compound, symmetry, system, method, remark, result, measured
tetragonal K2AgPO4, No. 121, -, r2SCAN meta-GGA, -, mean electron mass 0.49 m_e, -
Ba2Cu2STeSe, Cm, +2% biaxial strain in the (001) plane, DFT (PBEsol), -, "energy relative to the unstrained cell 4.233 meV/atom; mean in-plane stress, positive in tension 1.300 GPa", -
rhombohedral SrCdSn2O6, No. 146, -, MACE-MPA-0 (machine-learned potential), -, shear modulus (Hill average) 62.97 GPa; Young's modulus (Hill average) 163.2 GPa; elastic constant C11 250.3 GPa; elastic constant C12 114.5 GPa; elastic constant C13 81.96 GPa; elastic constant C33 175.0 GPa, -
tetragonal Hg4ZnS5, No. 119, -, SevenNet-0 (machine-learned potential), -, bulk modulus 51 GPa, -
In2Al5Sb7, R3m, -, DFT-LDA, -, mean electron mass 0.05 m_e, -
tetragonal CuAl3As2Se2, No. 115, -, DFT (PBEsol), -, hole mass (harmonic mean over directions) 0.347 m_e; shear modulus (Hill average) 33.28 GPa; Young's modulus (Hill average) 86.63 GPa; elastic constant C11 127.9 GPa; elastic constant C12 34.43 GPa, -
tetragonal Pd5Ag4, No. 139, -, EAM (force field), -, bulk modulus 146 GPa, -
rhombohedral Sn2TiTe6, No. 148, -, rVV10, doubtful: it relaxed to a cell whose proportions differ from the given one's by over 8%, lowest optical phonon at the zone centre (negative if imaginary) 41.63 cm⁻¹, -
chalcopyrite ZnGeP2, I-42d, -, DFT-LDA, -, calculated band gap 1.09 eV, band gap = 2.2 eV
trigonal MgCdSnS3, No. 156, -, LDA+SOC, -, mean electron mass 0.27 m_e, -
monoclinic RbCdClBr2, No. 11, -, HSE06 hybrid DFT, -, calculated smallest direct gap 4.326 eV, -
LaFeSi3, I4mm, -, PET-OMat-S (machine-learned potential), -, shear modulus (Hill average) 63.32 GPa; Young's modulus (Hill average) 159.3 GPa; elastic constant C11 189.9 GPa; elastic constant C12 63.04 GPa; elastic constant C13 68.51 GPa; elastic constant C33 208.0 GPa, -
tetragonal Y3Pd2Zn, No. 123, -, PET-OMat-S (machine-learned potential), -, shear modulus (Hill average) 29.29 GPa; Young's modulus (Hill average) 77.81 GPa; elastic constant C11 113.5 GPa; elastic constant C12 57.14 GPa; elastic constant C13 60.08 GPa; elastic constant C33 98.96 GPa, -
rhombohedral BaSbO3, No. 148, lattice parameters set to BaBiO3 values, HSE06 hybrid DFT, -, mean distance to the nearest neighbour 2.244 Å; mean distance from the Sb site to its 6 nearest neighbours 2.181 Å, -
tetragonal TaAu, No. 129, -, DFT (PBEsol), -, lowest optical phonon at the zone centre (negative if imaginary) 94.67 cm⁻¹, -
La3As2Sb, P-3m1, -, optB88-vdW, -, density of states within about 0.2 eV of the Fermi level 0.149 states/eV per atom, -
BaCa3Pd, I4mm, -, PET-OMat-S (machine-learned potential), -, lowest optical phonon at the zone centre (negative if imaginary) 55.35 cm⁻¹, -
cubic HfRuFe4, No. 216, -, DFT (PBEsol), -, density of states within about 0.2 eV of the Fermi level 1.331 states/eV per atom; spin polarisation near the Fermi level -21.34 %; shear modulus (Hill average) 96.22 GPa; Young's modulus (Hill average) 243.9 GPa; elastic constant C11 280.1 GPa; elastic constant C12 122.1 GPa, -
hexagonal ScTe, No. 194, -, r2SCAN meta-GGA, without LO-TO splitting, top optical phonon 218 cm-1, -
hexagonal AgCuCo2O4, No. 187, lattice parameters set to AgCuFe2O4 values, PET-OMat-S (machine-learned potential), without LO-TO splitting, top optical phonon 650 cm-1, -
hexagonal Mg4IrAuSn2, No. 187, -, HSE06 hybrid DFT, -, density of states within about 0.2 eV of the Fermi level 0.200 states/eV per atom, -
chalcopyrite CuGaS2, I-42d, -, AM05, -, energy of formation -0.56 eV/atom, -
monoclinic ScInN2, No. 12, +2.4% uniaxial strain parallel to [001], DFT (PBEsol), -, calculated smallest direct gap 1.535 eV, -
beta-GaS, P63/mmc, -, HSE06+D3, -, calculated smallest direct gap 2.813 eV, smallest direct gap = 3.05 eV